Calculated properties

r2SCAN predicts that the Sc-Pd compound ScPd2 (space group #70) has a magnetic moment per atom of 0.00 Bohr magnetons per atom.
r²SCAN+rVV10 gives AgIn2AsSe2 (space group I-4m2) a formation energy E_f of the most favorable swap defect between two different elements of 0.53 eV.
PBEsol predicts that titanium zinc germanide (TiZn2Ge) (space group #123) has a computed bandgap energy of 0.00 eV.
r²SCAN+rVV10 predicts that the (110) surface of Sc5Bi4Se (space group I4/mmm) has a work function Φ of 3.95 eV.
the study of a defect (r²SCAN, against HSE06's band edges) gives a nickel interstitial (Ni_i) in monoclinic PdSe2 a defect formation energy for a midgap Fermi level, minimized over the allowed atomic chemical potentials of 0.96 eV and an interstitial E_f at EF = Eg/2 (elemental chemical potential) of 0.34 eV.
B3LYP predicts that MgZn2As2 (space group P-3m1) has a computed min. direct gap of 1.55 eV, a density ρ of 5.04 g/cm³ and a formation energy with respect to competing phases of 50 meV/atom.
Measurements on Hg4SiSe6 (Cc) find a volume of 25.87 Å³/atom (diffraction). r²SCAN+rVV10 predicts that Hg4SiSe6 (space group #9) has a cell volume per atom of 26.3 Å3/atom.
HSE06 gives Mg7RuBe8Si16P32 (space group #1) a computed bandgap energy of 0.90 eV.